{"compound": "monoclinic ordered Ga0.5Al0.5N", "space_group": "Pm, #6", "system": "oxygen-for-nitrogen substitution (site 6 of 6), 1 out of 12", "method": "PBE", "remark": "doubtful: it includes the strain energy of another functional's geometry", "ΔE_sub [eV]": -1.41}
{"compound": "antifluorite sodium monoxide", "system": "(111) surface plane, thickness t = 16.0 Å", "method": "PBE", "electron affinity [eV]": 1.02}
{"compound": "CsGaS2-mC16", "system": "neutral cesium vacancy, 32-atom cell, μ_i = μ_i(pure element)", "method": "LDA", "remark": "doubtful: it includes the strain energy of another functional's geometry", "energy of formation [eV]": 3.98}
{"compound": "BaCu2PAs", "space_group": "I4mm", "system": "(100) surface, 4.1 Å film", "method": "LDA", "remark": "doubtful", "near-Fermi-level density of states (DOS, window half-width ≈ 0.2 eV) [states/eV per atom]": 0.347}
{"compound": "tetragonal TiTaC2", "space_group": "P4/mmm, #123", "system": "(110) surface plane, thickness t = 6.6 Å", "method": "optB88-vdW", "E_vac − E_F [eV]": 4.01}
{"compound": "Ni3S2", "space_group": "R32", "method": "revPBE", "formation energy from the elements [eV/atom]": -0.28, "measured": "formation enthalpy = -48.5 kcal/mol (heazlewoodite)"}
{"compound": "monoclinic ordered Al0.5In1.5O3", "space_group": "Cm, #8", "method": "PBE", "mixing enthalpy with respect to C2/m In2O3 and C2/m Al2O3 [meV per atom]": 84.77}
{"compound": "AgP2VSe6", "space_group": "C2", "system": "sheet, 1 layer", "method": "PBE", "largest single-site spin moment (m_max) [Bohr magnetons]": 2.114}
{"compound": "BeNi", "space_group": "Pm-3m", "system": "(110) surface, 5.5 Å film", "method": "PBEsol", "E_vac − E_F [eV]": 5.15}
{"compound": "cubic ZnSc2N2F2", "space_group": "F-43m, #216", "method": "PBE", "polycrystalline Poisson's ratio ν (Hill average)": 0.331, "longitudinal sound speed in the polycrystalline material [km s⁻¹]": 6.130, "v_t (polycrystal) [km s⁻¹]": 3.080, "Debye temperature derived from elastic moduli [K]": 433.0}
{"compound": "orthorhombic Hf2TiN3", "space_group": "Immm, #71", "method": "rev-vdW-DF2", "remark": "doubtful: it includes the strain energy of another functional's geometry", "formation energy from the elements [eV/atom]": -1.99}
{"compound": "tr3-calcium disilicide", "system": "neutral calcium vacancy, 48-atom supercell", "method": "PBE+D3(BJ)", "remark": "doubtful: the average over energy may be far from the value at the Fermi level itself, and can even change the other way", "near-Fermi-level density of states (DOS, window half-width ≈ 0.4 eV) [states/eV per atom]": 0.171}
{"compound": "SiGe", "space_group": "P-3m1", "system": "Pb substituting for Ge (next to 4 Si), 1 in 16", "method": "PBEsol", "cell parameter a [angstrom]": 3.949, "cell parameter along the c axis [angstrom]": 12.93, "average distance from the impurity site to the 4 nearest atoms [angstrom]": 2.568, "atomic volume change ΔΩ/Ω_0 [%]": 1.959}
{"compound": "CuSe2", "space_group": "Pnnm", "method": "MACE-MPA-0 (machine-learned potential)", "remark": "doubtful: it relaxed to a cell whose proportions differ from the given one's by over 8%", "formation energy from the elements [eV/atom]": -0.10, "measured": "formation enthalpy = -43.1 kJ/mol (at 298 K, by calorimetry)"}
{"compound": "rock-salt silver monochloride", "system": "(001) surface plane, thickness t = 11.1 Å", "method": "LDA", "E_vac − E_VBM [eV]": 5.82, "measured": "AgCl (Fm-3m): ionisation energy = 6 eV (photoemission threshold)"}
{"compound": "RuCoGeSi", "space_group": "P21", "system": "(100) surface, 4.6 Å film", "method": "r2SCAN", "total magnetic moment per atom [Bohr magnetons per atom]": 0.21}
{"compound": "orthorhombic iron monoboride", "space_group": "Pnma, #62", "system": "(001) surface plane, thickness t = 5.9 Å", "method": "PBE", "near-Fermi-level density of states (DOS, window half-width ≈ 0.2 eV) [states/eV per atom]": 0.598, "spin polarisation near the Fermi level [%]": -50.26, "largest single-site spin moment (m_max) [Bohr magnetons]": 1.963}
{"compound": "chalcopyrite CGSe", "system": "zinc-for-gallium substitution, 1 out of 8", "method": "MACE-MPA-0 (machine-learned potential)", "ΔE_sub [eV]": 0.05}
{"compound": "TiNbCN", "space_group": "P4/mmm", "method": "PBEsol", "formation energy from the elements [eV/atom]": -1.24}
{"compound": "orthorhombic Zr2TiN3", "space_group": "Immm, #71", "system": "(001) surface plane, thickness t = 18.9 Å", "method": "PBEsol", "near-Fermi-level density of states (DOS, window half-width ≈ 0.2 eV) [states/eV per atom]": 0.470}
{"compound": "cubic manganese diselenide", "space_group": "Pa-3, #205", "system": "(001) surface plane, thickness t = 5.8 Å", "method": "LDA", "remark": "not the ground state", "largest single-site spin moment (m_max) [Bohr magnetons]": 3.220}
{"compound": "VS2", "space_group": "P-3m1", "method": "LDA (VWN)", "near-Fermi-level density of states (DOS, window half-width ≈ 0.2 eV) [states/eV per atom]": 0.683, "mean magnitude of the group velocity on the Fermi surface [10⁵ m/s]": 3.443}
{"compound": "orthorhombic ordered MnGa0.5Al0.5", "space_group": "Pmmm, #47", "system": "(110) surface plane, thickness t = 13.0 Å", "method": "PBEsol", "total magnetic moment per atom [Bohr magnetons per atom]": 1.29}
{"compound": "ilmenite-type lithium metaniobate", "system": "lead-for-lithium substitution, 1 out of 8", "method": "MS2", "net μ_spin per cell [Bohr magnetons]": 1, "largest single-site spin moment (m_max) [Bohr magnetons]": 0.434}
{"compound": "monoclinic Sc4InGa2AlN8", "space_group": "Cm, #8", "method": "PBEsol", "mixing enthalpy with respect to Cm Sc4In3AlN8 and Cm Sc4Ga3AlN8 [meV per atom]": 5.299}
{"compound": "B1 zirconium(III) nitride", "system": "(001) surface plane, thickness t = 9.1 Å", "method": "PBE", "remark": "doubtful: it includes the strain energy of another functional's geometry", "specific surface energy [J/m2]": 1.39}
{"compound": "cubic ordered In0.75Ga0.25Sb", "space_group": "P-43m, #215", "method": "PBE", "remark": "doubtful: the pseudopotential, basis or grid may have caused an error", "maximum phonon frequency at Γ (simulation cell) [cm^-1]": 165.1}
{"compound": "rhombohedral InAlO3", "space_group": "R32, #155", "system": "neutral hydrogen interstitial, 40-atom supercell", "method": "LDA", "maximum atomic displacement in the host lattice [angstrom]": 0.229}
{"compound": "monoclinic ordered Hf0.75Zr0.25N", "space_group": "Cm, #8", "method": "PBE", "cell parameter a [angstrom]": 6.335, "b-axis length [angstrom]": 10.93, "cell parameter along the c axis [angstrom]": 3.167, "density [g/cm3]": 11.94, "average nearest-neighbour interatomic distance [angstrom]": 2.274, "avg. distance from Zr to its 6 NNs [angstrom]": 2.298}
{"compound": "monoclinic CoPt", "space_group": "P2/m, #10", "method": "r2SCAN", "total magnetic moment per atom [Bohr magnetons per atom]": 1.15, "measured": "CoPt (CuAu type, P4/mmm): saturation moment per atom = 1 μB (0 K, ordered state)"}
{"compound": "chalcopyrite copper indium selenide", "space_group": "I-42d, #122", "system": "(110) surface plane, thickness t = 6.2 Å", "method": "PBE", "E_vac − E_VBM [eV]": 5.17, "measured": "CuInSe2 (I-42d): ionisation energy = 5.65 eV (single crystal, (011) face, photoelectron spectroscopy)"}
{"compound": "CuPt-ordered In0.5Ga0.5Sb", "system": "(11-20) surface plane, thickness t = 8.9 Å", "method": "PBE+D4", "calculated minimum direct band gap [eV]": 0.928, "measured": "bulk In0.5Ga0.5Sb (alloy, F-43m): band gap = 0.34 eV"}